We ran HSE12s on TiLiRb2Cl6 (space group P-3m1, No. 164) and found that its average volume per atom is 27 Å³/atom.
When YScVAsO8 (space group I-4m2) is calculated with LDA+U, the average volume per atom is 12 Å³/atom.
When Cu2NaN (space group P4/mmm, No. 123) is calculated with r²SCAN, the average volume per atom is 17 Å³/atom.
We ran HSE03 on In2Ni2Rh4BC (space group I4/mmm, No. 139) and found that its average volume per atom is 13 Å³/atom.
We ran r²SCAN on ordered Si4Sn0.5Ge0.5C3 (space group Pm, No. 6) and found that its average volume per atom is 13 Å³/atom.
When AuPd2Co3Y6C3 (space group C2/m, No. 12) is calculated with PET-OMat-S (machine-learned potential), the average volume per atom is 18 Å³/atom.
When HfSr2Se4 (space group P2_1/m, No. 11) is calculated with r²SCAN, the average volume per atom is 31 Å³/atom.
We ran optB86b-vdW on AgCuPt8 (space group P4/m, No. 83) and found that its average volume per atom is 15 Å³/atom.
We ran r²SCAN on CuCaO2 (space group P4/mmm, No. 123) and found that its average volume per atom is 12 Å³/atom.
When RuN2 (space group Pnnm, No. 58) is calculated with PET-OMAD-S (machine-learned potential), the average volume per atom is 9 Å³/atom.
We ran r²SCAN on In6AuAg2Ni3Pd3 (space group R3, No. 146) and found that its average volume per atom is 18 Å³/atom.
When MoW2Nb (space group F-43m, No. 216) is calculated with r²SCAN, the average volume per atom is 16 Å³/atom.
When NiBi3 (space group Pnma) is calculated with GGA-PBEsol, the average volume per atom is 25 Å³/atom.
We ran LDA on Zn2Ca3Sr2 (space group C2/m, No. 12) and found that its average volume per atom is 32 Å³/atom.
When SnWTa2 (space group Ama2, No. 40) is calculated with MACE-MPA-0 (machine-learned potential), the average volume per atom is 18 Å³/atom.
We ran SevenNet-0 (machine-learned potential) on Mo6Cr7 (space group R-3m) and found that its average volume per atom is 14 Å³/atom.
When In3CuCa3Si2 (space group P-62m, No. 189) is calculated with PET-OMat-S (machine-learned potential), the average volume per atom is 23 Å³/atom.
When BaIrO2 (space group Cmcm) is calculated with vdW-DF-cx, the average volume per atom is 17 Å³/atom.
We ran GGA-PBEsol on ordered Mg0.2Cd0.8Se (space group Cm, No. 8) and found that its average volume per atom is 28 Å³/atom.
We ran rSCAN on ScPO3 (space group R3m) and found that its average volume per atom is 14 Å³/atom.
When Al2TaTi3C2 (space group P3m1, No. 156) is calculated with PET-OMat-S (machine-learned potential), the average volume per atom is 14 Å³/atom.
We ran HSE06+D3(BJ) on TaSeS (space group Cm) and found that its average volume per atom is 19 Å³/atom.
When Ag2SiSeTe2 (space group Cmc2_1, No. 36) is calculated with PET-OMAD-S (machine-learned potential), the average volume per atom is 27 Å³/atom.
When TaPtCuZn (space group F-43m) is calculated with PET-MAD-S 1.6 (machine-learned potential), the average volume per atom is 15 Å³/atom.
We ran GGA-PBEsol on Zn2Zr4S (space group C2/m, No. 12) and found that its average volume per atom is 19 Å³/atom.
When lacunar spinel GaTi4S8 is calculated with SevenNet-l3i5 (machine-learned potential), the average volume per atom is 19 Å³/atom.
We ran GGA-PBEsol on ZrP2O7 (space group Pnnm) and found that its average volume per atom is 16 Å³/atom. Measurements on ZrP2O7 (Pbca) find a volume of 14.01 Å³/atom (diffraction).
We ran r²SCAN on NbInO4 (space group P2/c, No. 13) and found that its average volume per atom is 12 Å³/atom. Experimentally, it has a volume of 11.96 Å³/atom (diffraction).
When UAsTe (space group P4/nmm, No. 129) is calculated with GGA-PBEsol, the average volume per atom is 24 Å³/atom. Experimentally, it has a volume of 25.36 Å³/atom (diffraction).
We ran PET-OMAD-S (machine-learned potential) on ZnSrSb2 (space group Pnma, No. 62) and found that its average volume per atom is 27 Å³/atom. In experiments on ZnSrSb2 (Pnma), the volume is 28.08 Å³/atom (diffraction).
We ran LAK on IrVTi2 (space group Fm-3m, No. 225) (remark: doubtful) and found that its average volume per atom is 16 Å³/atom.
We ran rVV10 on NiTa2S4 (space group P-3m1, No. 164) and found that its average volume per atom is 17 Å³/atom.